Simulation summary

Formula & Symmetry & System & experiment & Theory & Calculated E$_{g}$ [eV] \\
\hline
monoclinic InSe & - & - & InSe (phase not stated): band gap 1.26 eV (bulk) & DD-r2SCANH with spin-orbit coupling & 1.7 \\
tetragonal Mg$_{2}$CoH$_{5}$ & I4mm & - & Mg2CoH5 (P4/nmm): band gap 2.0 eV (empty Mg p-states to valence band edge, X-ray absorption and emission) & hybrid DFT (HSE06) & 1.0 \\
Ga3AsS3 & Pmn21 & - & - & hybrid DFT (HSE06) & 2.0 \\
hexagonal Hg$_{2}$Tl & P6$_{2}$22 & - & - & DFT (r2SCAN) & 0.0 \\
rhombohedral RbHIBr & R3m & - & - & hybrid DFT (HSE06) & 5.1 \\
rhombohedral Tl$_{2}$BaS$_{2}$ & R-3m & - & - & an optimally tuned hybrid with spin-orbit coupling & 2.3 \\
orthorhombic KLi$_{2}$Sb & Pmmn & - & - & hybrid DFT (HSE06) & 1.5 \\
Tl2O & R-3m & - & - & hybrid DFT (HSE06) & 0.9 \\
orthorhombic SiHF & Pnma & - & - & r2SCAN+rVV10 & 2.1 \\
orthorhombic BaAgP$_{3}$O$_{9}$ & P2$_{1}$2$_{1}$2$_{1}$ & - & - & hybrid DFT (HSE06) & 5.1 \\
tetragonal LiBe$_{2}$BS$_{4}$ & I-42m & - & - & GW (G₀W₀@r2SCAN) & 4.5 \\
tetragonal ThOTe & P4/nmm & - & optical gap 1.45 eV (at an unstated temperature, by optical absorption, on a single crystal) & hybrid DFT (HSE06) & 0.8 \\
rhombohedral Bi$_{2}$MgTe$_{4}$ & R-3m & - & - & hybrid DFT (HSE06) & 1.4 \\
tetragonal CaHfN$_{2}$ & P4/nmm & - & - & hybrid DFT (HSE06) & 2.9 \\
orthorhombic SrNbO$_{2}$N & Ima2 & - & SrNbO2N (alloy, I4/mcm): band gap 1.9 eV (optical absorption edge) & hybrid DFT (HSE06) & 2.6 \\
K4LiTa3O10 & P63mc & - & - & hybrid DFT (HSE06) & 4.0 \\
cubic Pb2ScTaO6 & Fm-3m & - & - & hybrid DFT (HSE06) & 3.6 \\
NOF & P212121 & - & - & hybrid DFT (HSE06) & 5.0 \\
triclinic CsTl$_{7}$(TeO$_{3}$)$_{4}$ & P1 & - & - & r2SCAN+rVV10 & 2.6 \\
monoclinic ZnSe$_{7}$ & C2 & - & - & hybrid DFT (HSE06) & 1.8 \\
AgSbP2Se6 & R-3 & - & - & G0W0 with spin-orbit coupling & 2.0 \\
rhombohedral WSi$_{2}$N$_{4}$ & R3m & - & - & evGW0 & 2.8 \\
orthorhombic Sr$_{2}$Ca$_{2}$SbBr$_{5}$ & Immm & start: r²SCAN & - & GW (G₀W₀@r2SCAN) & 3.0 \\
orthorhombic KNaPdTe$_{2}$ & Cmc2$_{1}$ & - & - & DD-r2SCANH with spin-orbit coupling & 1.4 \\